First-principles data

Formula; Space group; System; Method; Remark; Formation energy [eV per atom]; experimental value
ordered Ta0.5Nb0.5C; P-6m2; P-6m2 ordering, 33% unlike pairs; MACE-MPA-0 (machine-learned potential); -; -0.4; -
YN; F-43m; -; DFT-PBE; -; -1.5; YN (fcc, Fm-3m): formation enthalpy = -71.5 kcal/mol (298 K)
GaBNSb; P-6m2; -; PBE+D3(BJ); -; 0.6; -
RuNb; R-3m; -; DFT-PBEsol; -; 0.1; -
γ-Si3N4; Fd-3m; -; vdW-DF-cx; doubtful: it includes the strain energy of another functional's geometry; -1.3; formation enthalpy = -776 kJ/mol (powder, oxide melt drop solution calorimetry)
NiAg2; Immm; -; DFT-PBEsol; -; 0.2; -
PbSrF4; R-3m; -; DFT-PBE; -; -3.1; -
Mo2Ag2Cu; I4mm; -; SevenNet-0 (machine-learned potential); -; 0.3; -
Ti3ScC4; Cmmm; -; DFT-PBE; doubtful: it includes the strain energy of another functional's geometry; -0.7; -
BaCaNb2O6; P4/mmm; -; DFT-PBE; doubtful: it includes the strain energy of another functional's geometry; -2.8; -
Ag2NiSn; Pm; -; PW91; -; 0.1; -
GeScSbSe4; I-4m2; -; DFT-PBE; doubtful: it includes the strain energy of another functional's geometry; -0.6; -
α-quartz SiO2; -; -; RPBE; doubtful: it includes the strain energy of another functional's geometry; -2.7; formation enthalpy = -911 kJ/mol (α quartz, 298.15 K)
PbCdSe2; P3m1; -; revPBE; doubtful: it includes the strain energy of another functional's geometry; -0.5; -
Al2SbBi; Pm; Pm order with 56% unlike pairs; DFT-PBE; doubtful: it includes the strain energy of another functional's geometry; 0.0; -
Al2NbTi; Cmmm; -; MACE-MPA-0 (machine-learned potential); -; -0.4; -
HfZrS4; P2/m; -; PBE+D3(BJ); -; -1.7; -
Ni2Na2O3F2; C2; -; PBE+U; -; -1.6; -
V2CsP2; I4/mmm; -; MS2; doubtful: it includes the strain energy of another functional's geometry; -0.5; -
MgPbSSe; Pmm2; -; DFT (LDA); doubtful: it includes the strain energy of another functional's geometry; -0.9; -
Ca2ZrSnO6; P4/mmm; -; revPBE; -; -2.5; -
Al2Ru6Nb3Ti; P-3m1; -; PET-OMat-S (machine-learned potential); -; -0.6; -
half-Heusler TiPtGe; F-43m; -; DFT (LDA); doubtful: it includes the strain energy of another functional's geometry; -0.9; -
NbAlC2; P-6; -; r2SCAN+rVV10; doubtful: it includes the strain energy of another functional's geometry; 0.4; -